First-principles data

Experimentally, MgO (Fm-3m) has a volume of 9.34 Å³/atom (diffraction). When rock-salt magnesia is calculated with optB88-vdW, the volume per atom is 10 A^3/atom.

We ran optB88-vdW on Ta3Ir (space group Pm-3n, #223) and found that its density of states within about 0.2 eV of the Fermi energy is 0.442 states/eV per atom.

When SrMn2Sb2 (space group I4/mmm, #139) (P = 0.5 GPa) is calculated with PBEsol+DMFT, the highest long-lived on-site d-electron moment in the paramagnetic (PM) phase is 4.642 μ_B and the instantaneous d-shell moment (maximum over sites) is 4.683 μ_B.

When Ti2Au (space group I4/mmm, #139) is calculated with r2SCAN meta-GGA, the density of states within about 0.2 eV of the Fermi energy is 0.429 states/eV per atom, the mean Fermi velocity ⟨v_F⟩ is 4.257 10⁵ m/s, the direction-averaged Drude plasma frequency is 3.787 eV, the ab-plane unscreened plasma frequency is 3.823 eV, the ħω_p,c is 3.713 eV and the ⟨ρλ⟩ (orientational average) is 17.96 10⁻¹⁶ Ω m².

When scandium(III) selenide (space group P2_1/m, #11) is calculated with DFT (PBEsol) (remark: doubtful), the electron band mass is 0.68 m₀.

We ran DFT (PBEsol) on BAl3Sb4 (space group P-4m2, #115) (remark: without LO-TO splitting) and found that its ω_max(Γ) is 494 cm^-1.

We ran rev-vdW-DF2 on Ti2NiH2 (space group I4/mmm, #139) and found that its calculated band-gap energy is 0.0 eV.

We ran HSE06+BSE on Li2TlPO4 (space group I-42m, #121) and found that its binding energy E_b of the lowest-energy direct exciton is 0.576 eV, its E_opt (first bright exciton) is 3.983 eV and its index of refraction n at a wavelength of 589 nm accounting for electron-hole attraction is 2.131.

We ran DFT (PBEsol) on ZrVC2 (space group P6_3/mmc, #194) and found that its second-order elastic constant C33 is 451.0 GPa, its second-order elastic constant C44 is 207.1 GPa, its Poisson's ratio (Voigt–Reuss–Hill average) is 0.252, its longitudinal wave velocity of the polycrystalline aggregate is 8.451 km/s, its polycrystalline shear wave velocity is 4.868 km/s and its θ_D from elastic constants is 732.1 K.

When TiMnRhSi (space group F-43m, #216) is calculated with HISS, the electron band mass is 4.18 m₀.

We ran HSE06 hybrid DFT on ordered Si0.5Ge0.25Sn0.25 (space group Cm, #8) and found that its ΔE_f is 0.2 eV per atom.

When HoCo3B2 (space group P6/mmm, #191) (ε_[11-20] = +3%, uniaxial) is calculated with PBEsol+DMFT, the highest long-lived on-site d-electron moment in the paramagnetic (PM) phase is 0.148 μ_B, the instantaneous d-shell moment (maximum over sites) is 1.419 μ_B and the QP mass enhancement is 1.323.

When HfPtS2 (space group R-3m, #166) is calculated with DFT-LDA, the density of states within about 0.2 eV of the Fermi energy is 0.630 states/eV per atom and the mean Fermi velocity ⟨v_F⟩ is 4.220 10⁵ m/s.

We ran TM on TaPt2SSe5 (space group P3m1, #156) (-0.8% equibiaxial strain in (0001)) and found that its density of states within about 0.2 eV of the Fermi energy is 0.248 states/eV per atom.

When ordered Rb0.5Cs0.5O3 (space group Cmmm, #65) is calculated with MACE-MPA-0 (machine-learned potential) (remark: doubtful: it relaxed to a cell whose proportions differ from the given one's by over 8%), the ΔE_f is -0.9 eV per atom.

We ran DFT (PBEsol) on Ba2AgN (space group R3m, #160) and found that its ΔE_f is -0.3 eV per atom.

We ran r2SCAN meta-GGA on CaYGe2 (space group Amm2, #38) and found that its density is 4.856 g/cc, its average nearest-neighbor distance ⟨d_NN⟩ is 2.816 Å, its a is 3.942 Å, its lattice parameter b is 4.409 Å, its length of lattice vector c is 10.79 Å and its mean distance between the germanium site and the 2 closest atoms is 2.622 Å.

We ran DFT (PBEsol) on Rb2HfCl4Br2 (space group I4/m) and found that its frequency of the lowest Γ-point optical mode (negative values denote imaginary frequencies) is 31.27 cm^-1, its average high-frequency dielectric constant is 3.100, its long-wavelength refractive index n_∞ averaged over polarisation directions is 1.761 and its n_e − n_o is 0.047.

When SrZn2MgGa (space group I4mm, #107) is calculated with r2SCAN+SOC (remark: doubtful: it includes the strain energy of another functional's geometry), the ΔE_f is -0.2 eV per atom.

We ran HSE06 hybrid DFT on Cu2InBTe3Se (space group P1, #1) and found that its density is 6.007 g/cc, its average nearest-neighbor distance ⟨d_NN⟩ is 2.334 Å, its a is 5.860 Å, its lattice parameter b is 5.878 Å, its length of lattice vector c is 7.033 Å and its mean nearest-neighbor distance d_NN(Se) is 2.085 Å.

In the lab, unstrained MoAs2 (C2/m) shows a band gap of 0 eV (a metal, no gap). We ran HSE06 hybrid DFT on molybdenum diarsenide (space group C2/m, #12) (+0.8% equibiaxial strain in (001)) and found that its calculated band-gap energy is 0.0 eV.

In experiments on RbIO3 (Pm-3m), the volume is 18.47 Å³/atom (diffraction). When rubidium iodate (space group R3m, #160) is calculated with SCAN+rVV10, the volume per atom is 18 A^3/atom.

We ran r2SCAN meta-GGA on Hf4ZnSnN2 (space group P-6m2, #187) and found that its volume per atom is 16 A^3/atom.

We ran DFT (PBEsol) on Ca2Zn3CdSe4Te2 (space group P1) and found that its polycrystalline shear wave velocity is 1.815 km/s and its θ_D from elastic constants is 204.5 K.